{"compound": "Zr7Bi16GeO40", "space_group": "No. 8", "method": "r²SCANh", "theoretical bandgap [eV]": 2.55}
{"compound": "GaYN2", "space_group": "No. 26", "method": "HSE06 hybrid DFT", "theoretical bandgap [eV]": 2.33}
{"compound": "Ti7BiSi8O28", "space_group": "No. 5", "method": "HSE06 hybrid DFT", "theoretical bandgap [eV]": 2.89}
{"compound": "Sb16Se21S3", "space_group": "P-1", "method": "HSE06 hybrid DFT", "theoretical bandgap [eV]": 1.47}
{"compound": "chalcopyrite silver aluminum diselenide", "space_group": "No. 122", "method": "HSE06 hybrid DFT", "theoretical bandgap [eV]": 2.30, "experiment": "band gap = 2.55 eV"}
{"compound": "AlCd2BiO6", "space_group": "No. 146", "method": "HSE06 hybrid DFT", "theoretical bandgap [eV]": 2.20}
{"compound": "TiThO4", "space_group": "No. 88", "method": "HSE06 hybrid DFT", "theoretical bandgap [eV]": 5.45}
{"compound": "BeZn3Te4", "space_group": "No. 121", "method": "r2SCAN meta-GGA", "theoretical bandgap [eV]": 2.29}
{"compound": "GaInO3 II", "method": "DD-RSH-CAM with spin-orbit coupling", "theoretical bandgap [eV]": 4.48, "experiment": "GaInO3 (β-Ga2O3 type, C2/m): band gap = 3.3 eV (approximate)"}
{"compound": "Ge7SiF32", "space_group": "I-43m", "method": "optB86b-vdW", "theoretical bandgap [eV]": 5.52}
{"compound": "In6Sr2BaO12", "space_group": "No. 174", "method": "HSE06 hybrid DFT", "theoretical bandgap [eV]": 3.46}
{"compound": "Hg4SiSe6", "space_group": "No. 9", "method": "HSE06 hybrid DFT", "theoretical bandgap [eV]": 0.73}
{"compound": "La8SrBa3F32", "space_group": "No. 1", "method": "PBE0", "theoretical bandgap [eV]": 10.19}
{"compound": "alpha-bismuth orthotantalate", "method": "HSE06 hybrid DFT", "theoretical bandgap [eV]": 4.46, "experiment": "BiTaO4 (phase not stated): band gap = 2.7 eV"}
{"compound": "InBa2SbTe5", "space_group": "No. 62", "method": "r2SCAN meta-GGA", "theoretical bandgap [eV]": 0.96}
{"compound": "Sc5SiTe4", "space_group": "No. 166", "method": "DFT (PBEsol)", "theoretical bandgap [eV]": 0.00}